PBEsol predicts that Cd₄Po₂SSe (Aem2, orthorhombic) has a shear modulus (Hill average) of 13.12 GPa, a Young's modulus (Hill average) of 35.86 GPa, a highest zone-centre vibration of the computed cell of 259.6 cm⁻¹, an energy relative to the I-4 order of 0.791 meV/atom, a Poisson's ratio (Hill average) of 0.367 and a longitudinal speed of sound in a polycrystal of 3.099 km/s.
r2SCAN+D3(BJ) gives C₁₈H₁₀F₃NO₆S₄ (P-1, triclinic) (at a pressure of 2 GPa) (remark: doubtful: the cell isn't fully relaxed) a volume of 10 Å³ per atom. When C18H10F3NO6S4 (P-1) at ambient pressure is measured, the volume is 11.74 Å³/atom (300 K, diffraction).
HSE06 predicts that As₂Ba₂Cd (Ibam, orthorhombic) has a volume of 33 Å³ per atom. When As2Ba2Cd (Cmc21) is measured, the volume is 32.18 Å³/atom (150 K, diffraction).
HSE06 predicts that C₂Hf₃N (P-3m1, trigonal) has a calculated band gap of 0.0 eV.
mBJ gives AsIrTe (Pca2₁, orthorhombic) a hole mass (harmonic mean over directions) of 0.354 m_e.
PBEsol predicts that AgFe₂SbTe₄ (Aem2, orthorhombic) (+1.2% (001) biaxial strain) has a volume of 29 Å³ per atom.
HISS predicts that ZnSe (zinc selenide) (P6₃mc, hexagonal) (-1.6% axial strain in the [11-20] direction) has a calculated smallest direct gap of 2.906 eV. In experiments on unstrained ZnSe (cubic, F-43m), the band gap is 2.67 eV (300 K).
HSE03 predicts that C₂In₁₂NP₃ (P1, triclinic) (+2.4% (001) biaxial strain) has a density of states within about 0.4 eV of the Fermi level of 0.233 states/eV per atom.
PBEsol gives Cs₂ScSe₄Y (P-3m1, trigonal) a volume of 30 Å³ per atom.
LDA gives Pd₂Se₃ (R-3, rhombohedral) (at the lattice parameters of Pd₂Te₃) a density of states within about 0.2 eV of the Fermi level of 0.532 states/eV per atom.
vdW-DF-cx predicts that In₃S₄ (Cmmm, orthorhombic) (-3% axial strain in the [010] direction) (remark: doubtful) has an energy relative to the unstrained cell of 7.172 meV/atom.
PBEsol gives Ba₆LiMg (I4/mmm, tetragonal) a lowest optical phonon at the zone centre (negative if imaginary) of 40.42 cm⁻¹.
r2SCAN gives CsK₂MnS₄ (I-42m, tetragonal) a net moment of 0.2 μB per atom.
PBEsol predicts that SnSiO4 (P312) (P312 order with 12% unlike pairs) has a volume of 20 Å³ per atom.
PBEsol gives KMgBiI6 (P312) (+0.5% biaxial strain in the (0001) plane) an energy relative to the unstrained cell of 0.157 meV/atom and a mean in-plane stress, positive in tension of 0.123 GPa.
LDA predicts that CdI₂O₂Pb₂ (C2/m, monoclinic) has an energy of formation of -1.2 eV per atom.
HSE06 gives HLaSe (P-6m2, hexagonal) a density of 6.153 g/cm³, a mean distance to the nearest neighbour of 2.610 Å, a lattice constant a of 4.077 Å, a lattice constant c of 4.103 Å and a mean distance from the La site to its 3 nearest neighbours of 2.354 Å.
HSE06 gives MgCdTe2 (Amm2) a longest distance from Te to its first shell of neighbours of 2.923 Å.
SevenNet-0 (machine-learned potential) predicts that Bi₂Li₃Lu (P-3m1, trigonal) has a bulk modulus of 43 GPa.
r2SCAN gives GaInMgO₄ (R3m, rhombohedral) ((0001) in-plane biaxial strain of +1.6%, no out-of-plane cell relaxation) a mean distance to the nearest neighbour of 2.002 Å, a shortest distance from O to its first shell of neighbours of 1.932 Å and a longest distance from O to its first shell of neighbours of 2.212 Å.
LAK predicts that Ge₅Si₂ (R3m, rhombohedral) (at a pressure of 3 GPa) has a hole mass (harmonic mean over directions) of 0.147 m_e.
r2SCAN gives RbGeO (I4/mmm) (at 1 GPa) a density of states within about 0.2 eV of the Fermi level of 0.167 states/eV per atom.
r2SCAN predicts that La₈SSeTe₄W₂ (C2/m, monoclinic) has an elastic Debye temperature of 209.2 K.
PET-OMAD-S+D3(BJ) (machine-learned potential) gives Bi₇SbSe₁₂ (Pm, monoclinic) an energy of formation of -0.4 eV per atom.
SCAN predicts that Mg₆PtRh₂ (P-3m1, trigonal) (-1% (0001) biaxial strain) has a density of states within about 0.2 eV of the Fermi level of 0.266 states/eV per atom.
rev-vdW-DF2 gives BiCaNPb₂ (P4/mmm, tetragonal) a density of states within about 0.2 eV of the Fermi level of 0.383 states/eV per atom.
PBEsol gives Co₂Ni₄PdPt (Pmmm, orthorhombic) (under uniaxial strain of +1% in the [100] direction, other dimensions fixed) a mean distance to the nearest neighbour of 2.544 Å, a shortest distance from Ni to its first shell of neighbours of 2.542 Å and a longest distance from Ni to its first shell of neighbours of 2.556 Å.
PBEsol predicts that AlMn₂Pd₃ (P4mm, tetragonal) (AFM, alternating (101) planes) has a volume of 14 Å³ per atom.
HSE06 gives Al₄BaSe₇ (C2/c, monoclinic) a calculated band gap of 2.7 eV.
PBEsol gives BaGeLi₄Si₂ (P4/mmm, tetragonal) a lowest optical phonon at the zone centre (negative if imaginary) of 81.01 cm⁻¹.
r2SCAN gives Co₉Hf₂Lu (R-3m, rhombohedral) a net moment of 0.9 μB per atom.
PBEsol predicts that BiP (bismuth phosphide) (C2/m, monoclinic) (at a pressure of 0.5 GPa) (remark: doubtful) has a mean Fermi velocity of 8.090 10⁵ m/s.